- pyrochlore La2Ti2O7 (Fd-3m): hybrid DFT (HSE06) calculated band gap 4.4 eV; vs observed: La2Ti2O7 (P21): optical gap = 4.05 eV (from a Tauc plot, at an unstated temperature, by diffuse reflectance, on a powder)
- La4NSeS2 (P2/m): DFT (r2SCAN) Se 4p PDOS per atom integrated over occupied states 4.4, band center ε_4p − E_F of occupied Se states -4.35 eV, S 3p PDOS per atom integrated over occupied states 4.5, band center ε_3p − E_F of occupied S states -4.32 eV
- La4Rh8P9 (lanthanum rhodium phosphide) (#63): DFT (r2SCAN) La 5d PDOS per atom integrated over occupied states 2.2, band center ε_5d − E_F of occupied La states -3.32 eV, La 4f PDOS per atom integrated over occupied states 0.2, band center ε_4f − E_F of occupied La states -2.14 eV, Rh 4d PDOS per atom integrated over occupied states 8.3, band center ε_4d − E_F of occupied Rh states -3.32 eV
- LaMg2Co9 intermetallic (#166): DFT (r2SCAN) volume per atom 14 Å³ per atom